Calculated properties

crystal  space group  system  functional  V/N [Å³/atom]  lab value
monoclinic H4SnP2F2  #12  -  PET-OMAD-S+D3(BJ) (machine-learned potential)  13.5  -
beta-TeO3  -  uniaxially strained by +1% along [0001]  OFR2  11.6  unstrained TeO3 (R-3c): volume = 11.27 Å³/atom (diffraction)
rhombohedral GeSiC2  #160  -  PET-OMAD-S (machine-learned potential)  11.5  -
rhombohedral Nb2Mo3  #166  under 4 GPa  r2SCAN+D3(BJ)  16.0  -
monoclinic Ca3Mg3N4  #5  -  r²SCAN  15.1  -
Ag2Cu2TiS4  I-42m  -  r2SCAN+SOC  19.8  -
Ti2AlC MAX phase  -  -  HSE06  13.7  -
orthorhombic BaO3  #41  under 7.5 GPa  r²SCAN  15.0  -
monoclinic Li2Ga2Se3Te  #5  -  PET-OMat-S (machine-learned potential)  25.6  -
rhombohedral TiBr2  #160  -  r2SCAN+D3(BJ)  22.6  -
trigonal ScAl2Si2  #164  -  LAK  18.6  -
tetragonal Hf2WAg  #123  -  r2SCAN+rVV10  18.8  -